Task: estimate the HSE result for Cd5OS4 in I-4m2, tetragonal.
Answer: lattice parameter a 4.082 Å and unit cell dimension c 27.92 Å

Task: estimate the SCAN+rVV10 result for a Pb-on-Sn substitution (Pb_Sn) (site 2 of 8) in Sn8Si7C in Cm, monoclinic (1 in 24) (remark: doubtful: it includes the strain energy of another functional's geometry).
Answer: substitution energy 0.54 eV

Q: What does PET-MAD-S 1.6 (machine-learned potential) give for Zr3CP in Cmcm, orthorhombic?
A: The arithmetic mean of the Voigt and Reuss shear moduli is 92.85 GPa, the E_VRH is 228.7 GPa, the Hill-averaged Poisson ratio is 0.231, the polycrystalline longitudinal sound velocity is 6.486 km s⁻¹, the transverse wave speed cT in a polycrystalline solid is 3.834 km s⁻¹ and the Debye temperature from elastic wave velocities is 495.2 K.

Task: estimate the MS-B86bl result for neutral interstitial Cl (Cl_i) in NaMoCl6 in R-3, rhombohedral (32-atom cell, from the pure elements) (remark: doubtful: it includes the strain energy of another functional's geometry).
Answer: defect formation enthalpy ΔHf 1.41 eV

Q: What does TPSS give for the (001) face of cadmium telluride in Pnma, orthorhombic (11.5 Å film)?
A: The conduction band minimum below the vacuum level is 3.96 eV.
Experiment gives CdTe (zinc blende, F-43m) an electron affinity of 4.3 eV.

Task: estimate the GGA-PBEsol result for neutral Al on the Y site (Al_Y) in YSc2Al in P4/mmm, tetragonal (32-atom cell).
Answer: DOS within ~0.4 eV of EF 1.190 states/eV per atom

Task: estimate the r²SCAN result for an Au-on-Ni substitution (Au_Ni) (site 3 of 4) in Ni5Sb2 in P-1, triclinic (1 in 20).
Answer: lattice parameter a 5.495 Å, b-axis lattice constant 6.099 Å and volume change per atom 2.551 %

Q: What does r²SCAN give for the (100) surface of RbLiBr2 in Immm (6.4 Å film)?
A: The conduction band minimum below the vacuum level is 1.52 eV.

Q: What does GGA-PBEsol give for CaPdSeO6 in P312, trigonal?
A: The bulk elastic modulus is 117 GPa.

Q: What does PET-OMat-S (machine-learned potential) give for Ba2AuIn3Al4 in P-4m2, tetragonal?
A: The c11 is 69.14 GPa, the c12 is 19.13 GPa, the c13 is 38.98 GPa, the c33 is 76.99 GPa and the c44 is -13.72 GPa.

Task: estimate the rVV10 result for neutral Ag on the Ni site (Ag_Ni) in ZrNi4Ag in F-43m, cubic (24-atom cell, from the pure elements).
Answer: defect formation enthalpy ΔHf 1.25 eV

Q: What does GGA-PBEsol give for La substituting for Y (site 2 of 4) in Ba3Y4O9 in R3 (1 in 8)?
A: The calculated largest energy gap near the Fermi level is 3.329 eV and the calculated E_gap (HOMO-LUMO) is 3.329 eV.
Experiment gives undoped Ba3Y4O9 (R3) a band gap of 5.59 eV (powder, diffuse reflectance).